When Na2AgAsSe4 (space group I-4, tetragonal) is calculated with DSH, the calculated band gap Eg is 2.13 eV.
We ran PBEsol on Cs4TlI3Cl2 (space group P1, triclinic) and found that its calculated band gap Eg is 3.79 eV.
We ran HSE06 on SnPtS3Te (space group P3m1, trigonal) and found that its calculated band gap Eg is 0.00 eV.
When PdAuIn2 (space group P4/mmm) is calculated with HSE06, the calculated band gap Eg is 0.00 eV.
Measurements on Bi2Se2Te (alloy, R-3m) at ambient pressure find a band gap of 0.25 eV (ARPES at 10-80 K). We ran r2SCANh on skippenite (Bi2Se2Te) (external pressure of 1.5 GPa) and found that its calculated band gap Eg is 1.26 eV.
We ran HSE06 on Ga2Al3PBi4 (space group R3m) (on the lattice of Ga2Al3PSb4) and found that its calculated band gap Eg is 0.00 eV.
When Pt5Mg (space group P4/mmm, tetragonal) is calculated with r²SCAN, the calculated band gap Eg is 0.00 eV.
In experiments on KLuS2 (R-3m), the optical gap is 4.03 eV (at room temperature, by photoluminescence excitation, on Eu-doped single-crystalline platelets). We ran LDA on KLuS2 (space group R-3m) and found that its calculated band gap Eg is 1.90 eV.
When Ru5Ge (space group P2/m, monoclinic) is calculated with HSE06, the calculated band gap Eg is 0.00 eV.
We ran B1WC on Cs3SeO4H (space group P-43m) and found that its calculated band gap Eg is 3.10 eV.
When InGaAl2N4 (space group C2/m) (at 4 GPa) is calculated with LDA, the calculated band gap Eg is 2.06 eV.
In experiments on ZrSi (B27, Pnma), the band gap is 0 eV (metallic, no gap). When ZrSi (space group Fm-3m, cubic) is calculated with HSE06, the calculated band gap Eg is 0.00 eV.
When Ba2PtH4 (space group I4/mmm, tetragonal) is calculated with HSE06, the calculated band gap Eg is 2.35 eV.
When Pd3Au (space group I4/mmm) (-2.25% biaxial strain in the (100) plane, other dimensions held) is calculated with HSE06, the calculated band gap Eg is 0.00 eV.
When GaSnSb (space group P-3m1, trigonal) (+1.5% uniaxial strain parallel to [1-100]) is calculated with LAK, the calculated band gap Eg is 0.00 eV.
When AgBaF3 (space group Pm-3m, cubic) is calculated with HSE06, the calculated band gap Eg is 1.86 eV.
In the lab, unstrained Ga2O3 (C2/m) shows a band gap of 4.9 eV (direct). When beta-Ga2O3 ((100) biaxial strain, ε∥ = +2.4%, ε⊥ = 0) is calculated with HSE06, the calculated band gap Eg is 3.80 eV.
We ran GW (G0W0@PBE) on LaYCN2O2 (space group P3m1, trigonal) and found that its calculated band gap Eg is 5.10 eV.
When ordered W0.25Mo0.75S2 (space group P-6m2, hexagonal) ([1-100], [0001] shear strain component = +3.38%) is calculated with LDA, the calculated band gap Eg is 0.66 eV.
We ran AM05 on CuAg4In3 (space group P-6m2) and found that its calculated band gap Eg is 0.00 eV.
When CsCaSbBr6 (space group P312, trigonal) is calculated with MS-PBEl, the calculated band gap Eg is 3.30 eV.
We ran LAK on Al2BP3 (space group I-4m2, tetragonal) and found that its calculated band gap Eg is 1.60 eV.
We ran LDA (VWN) on Ba5Sb2OSe (space group P4/mmm) and found that its calculated band gap Eg is 0.52 eV.
When WV2TaC4 (space group R3m) is calculated with HSE06, the calculated band gap Eg is 0.00 eV.